Calculated properties

N12 run on SiC [P4̄m2, #115], biaxial ε_∥ = +0.5%, (001) plane finished: volume = 10.1 Å³/atom; vs experimental value: unstrained SiC (R3m): volume = 10.35 Å³/atom (diffraction)
PBEsol run on InAl7N2P6 [Pmm2], -1.2% uniaxial strain along [010] finished: energy relative to the unstrained cell = 1.128 meV/atom, uniaxial stress, positive in tension = -1.650 GPa
DD-r2SCANH+SOC run on CsHP₂MoO₉ [P2₁/c, #14] finished: calculated band gap = 6.88 eV
MGGAC run on CaSnC₂O₆ [R3̄, #148], biaxial ε_∥ = +1.5%, (0001) plane finished: hole mass (harmonic mean over directions) = 2.950 m_e
LDA+U run on MgZn5Te6 [P3m1] finished: calculated smallest direct gap = 1.271 eV
r2SCAN+D3(BJ)-ATM run on C₃H₂₀N₄O₁₀ [Fmm2, #42], at 1 gigapascals finished: volume = 7.6 Å³/atom; vs experimental value: C3H20N4O10 (Fmm2) at ambient pressure: volume = 8.10 Å³/atom (diffraction)
LC-ωPBE run on Ti2RuNiBi2 [I-42d], on the lattice of Zr2RuNiBi2 finished: calculated smallest direct gap = 4.363 eV, shear modulus (Hill average) = 50.18 GPa, Young's modulus (Hill average) = 129.8 GPa, elastic constant C11 = 188.9 GPa, elastic constant C12 = 61.13 GPa, elastic constant C13 = 62.60 GPa
PBEsol run on CsRbAgBi [Ama2, #40] finished: formation energy = -0.30 eV/atom
LDA run on PbFI, sheet finished: mean in-plane Young's modulus of the sheet = 49.93 N/m
SevenNet-l3i5 (machine-learned potential) run on Hf₃Ta₂WN₆ [P3m1, #156] finished: bulk modulus = 298 GPa
PET-MAD-S 1.6 (machine-learned potential) run on RuIn₂ [I4/mcm, #140], cell parameters taken from RuSn₂ (remark: doubtful) finished: elastic constant C44 = 69.68 GPa, Poisson's ratio (Hill average) = 0.309, longitudinal speed of sound in a polycrystal = 5.224 km/s, transverse speed of sound in a polycrystal = 2.746 km/s, elastic Debye temperature = 339.7 K
r2SCAN-L run on Al₂BN₂P [P3m1, #156] finished: volume = 11.2 Å³/atom
MACE-MPA-0 (machine-learned potential) run on NiAgIr₃ [Cm, #8] finished: volume = 14.4 Å³/atom
LDA run on FePt₂Zn [P4/mmm, #123], +2.4% (001) biaxial strain, out-of-plane dimension fixed finished: density of states within about 0.2 eV of the Fermi level = 0.488 states/eV per atom, mean Fermi velocity = 5.277 10⁵ m/s, spin polarisation near the Fermi level = -40.83 %, largest spin moment on one atom = 2.869 μB, orbital moment of the most magnetic element = 0.090 μB, energy relative to the unstrained cell = 22.11 meV/atom
PBEsol run on TiFe₂Al [P4/mmm, #123], biaxial ε_∥ = -1.5%, (100) plane finished: density of states within about 0.2 eV of the Fermi level = 1.108 states/eV per atom, mean Fermi velocity = 1.996 10⁵ m/s, spin polarisation near the Fermi level = -46.47 %, largest spin moment on one atom = 0.340 μB, energy relative to the unstrained cell = 6.232 meV/atom, mean in-plane stress, positive in tension = -5.713 GPa
HSE06 run on MgGa₂Se₄ [P4̄2m, #111], cell parameters taken from MgIn₂Se₄ finished: mean electron effective mass = 0.17 m_e
r²SCAN run on PbTi₃O₇ [P2₁/m, #11], uniaxially strained by -3% along [100], zero transverse strain finished: energy relative to the unstrained cell = 9.222 meV/atom, uniaxial stress, positive in tension = -7.807 GPa
PET-OMat-S (machine-learned potential) run on Fe₃Pd [P2/m, #10] (remark: without LO-TO splitting) finished: highest zone-center phonon frequency = 266 cm-1
GFN1-xTB (tight binding) run on Ge₉C [I4̄, #82] finished: elastic constant C44 = 47.76 GPa, Poisson's ratio (Hill average) = 0.284, Vickers hardness (empirical estimate) = 6.104 GPa, longitudinal speed of sound in a polycrystal = 5.106 km/s, transverse speed of sound in a polycrystal = 2.805 km/s, elastic Debye temperature = 334.7 K
HSE06 run on L12 Ni3Fe [Pm-3m], +4.5% biaxial strain in the (111) plane finished: net magnetic moment = 1.53 μB/atom; vs experimental value: unstrained Ni3Fe (Cu3Au type, Pm-3m): saturation moment per atom = 1.2 μB (0 K, ordered state)
WC run on PtBiSe [Pmn21], +0.75% shear strain between [001] and [100] finished: calculated band gap = 0.00 eV; vs experimental value: unstrained PtBiSe (pyrite type): band gap = 0 eV (a metal, no gap)
PBEsol run on ordered In₀.₂Ga₀.₈N [Cm, #8], at 1.5 gigapascals finished: hole mass (harmonic mean over directions) = 0.311 m_e
HISS run on HgMn₃Se₃Te [P3m1, #156], ferromagnetic configuration finished: largest spin moment on one atom = 4.658 μB
r²SCAN run on Sr₂CdO₂I₂ [C2/m, #12] finished: volume = 26.2 Å³/atom
B3PW91 run on B₄BiAsSb₂ [Amm2, #38], biaxial ε_∥ = -0.8%, (001) plane finished: onset of strong absorption (10 per μm) = 3.670 eV, reflectance at 589 nm = 28.66 %, refractive index at 589 nm = 3.305, extinction coefficient at 589 nm = 0.014, refractive index at 193 nm = 3.033, extinction coefficient at 193 nm = 3.575
r2SCAN+D3(BJ) run on 1T-PtS2 [P-3m1], +1% biaxial strain in the (10-10) plane finished: hole mass (harmonic mean over directions) = 0.503 m_e, energy relative to the unstrained cell = 1.334 meV/atom, mean in-plane stress, positive in tension = 1.150 GPa
PBEsol run on TiInCl₆ [R3̄, #148] finished: lowest optical phonon at the zone centre (negative if imaginary) = 78.43 cm⁻¹
PBEsol run on BeZn6Se7 [R3m] finished: lowest optical phonon at the zone centre (negative if imaginary) = 30.04 cm⁻¹, mean electronic relative permittivity = 7.195, long-wavelength refractive index (mean over directions) = 2.682
PET-OMAD-S (machine-learned potential) run on ordered Ge₀.₈Sn₀.₂Se₀.₄Te₀.₆ [R3m, #160] finished: elastic constant C11 = 83.76 GPa, elastic constant C12 = 24.01 GPa, elastic constant C13 = 30.32 GPa, elastic constant C33 = 40.24 GPa, elastic constant C44 = -35.70 GPa
r²SCAN run on ordered Sc₄CNSe₁.₅S₀.₅ [C2/m, #12], biaxial ε_∥ = -4.5%, (001) plane finished: longest distance from N to its first shell of neighbours = 2.288 Å, strain normal to the (001) plane = 2.465 %
LAK run on AuBiO₂ [P6₃/mmc, #194] finished: calculated smallest direct gap = 2.032 eV
HSE06 run on chalcopyrite CuBSe₂ [I4̄2d, #122], biaxial ε_∥ = +0.5%, (100) plane finished: calculated band gap = 2.45 eV